formula & space group & system & measured & functional & result \\
\hline
Ga$_8$SSe$_3$Te$_4$ & P3m1, trigonal & gallium-site zinc (site 7 of 8), 12.5% Zn & - & PBE+D3(BJ) & cell parameter a 3.909 Å; relative change in volume per atom -1.421 % \\
Al$_3$Ni$_2$Pt & Cmmm, orthorhombic & - & - & DFT (PBEsol) & cell parameter a 4.123 Å; b 12.31 Å; lattice constant c 2.994 Å \\
SbTaSe4 & - & sheet & - & DFT (PBEsol) & cell parameter a 3.508 Å; b 6.606 Å; average nearest-neighbor distance ⟨d$_{NN}$⟩ 2.602 Å; vertical height h between the lowest and highest atoms 3.379 Å; mean interatomic distance between antimony and its 6 nearest neighbouring atoms 2.837 Å \\
ZrSnTe & P4/nmm & Hf substituting for Zr, 1 in 8 & - & DFT (PBE) & cell parameter a 4.106 Å; lattice constant c 8.782 Å; mean distance between the dopant and its 9 nearest neighbours 3.083 Å; relative change in volume per atom -0.161 % \\
AlGaLa$_2$O$_6$ & R-3, rhombohedral & gallium-site zinc, 1 in 4 & - & DFT (PBE) & cell parameter a 5.527 Å; lattice constant c 13.32 Å; mean distance between the dopant and its 6 nearest neighbours 2.070 Å; relative change in volume per atom 0.738 % \\
Hf$_3$N$_4$O$_6$Zr$_3$ & Cm, monoclinic & hafnium-site vanadium (site 3 of 3), 11.1% V & - & r2SCAN meta-GGA & cell parameter a 10.49 Å; b 4.016 Å; lattice constant c 10.60 Å; mean distance between the dopant and its 6 nearest neighbours 2.063 Å; relative change in volume per atom -1.138 % \\
Al$_3$Zr & C2/m, monoclinic & zirconium-site tantalum, 1 in 8 & - & r2SCAN meta-GGA & cell parameter a 5.630 Å; b 5.631 Å; lattice constant c 9.033 Å; mean distance between the dopant and its 12 nearest neighbours 2.863 Å; relative change in volume per atom -1.306 % \\
Heusler Ag$_2$LiSn & Fm-3m, cubic & - & a = 6.592 Å (293 K, diffraction) & DFT (PBEsol) & cell parameter a 6.548 Å \\
Al$_3$Ru$_2$ & I4/mmm, tetragonal & aluminum-site gallium (next to 9 Al and 5 Ru), 16.7% Ga & - & DFT (PBE) & cell parameter a 3.104 Å; lattice constant c 14.37 Å; mean distance between the dopant and its 14 nearest neighbours 2.795 Å; relative change in volume per atom 0.337 % \\
MgO$_2$Zn & P3m1, trigonal & oxygen-site chlorine (next to 3 Mg and 1 Zn), 1 in 16 & - & DFT (PBE) & cell parameter a 3.345 Å; lattice constant c 10.66 Å; mean distance between the dopant and its 4 nearest neighbours 2.389 Å; relative change in volume per atom 5.171 % \\
Br$_3$F$_3$Sc$_2$ & - & bromine-site tellurium in a sheet, 1 in 12 & - & DFT (PBE) & cell parameter a 6.225 Å; vertical height h between the lowest and highest atoms 3.042 Å; mean distance between the dopant and its 3 nearest neighbours 3.034 Å; areal strain based on area per atom 0.179 % \\
Hf3ZrN4 & Cmmm & - & - & DFT (PBE) & cell parameter a 6.438 Å; b 9.103 Å; lattice constant c 3.216 Å \\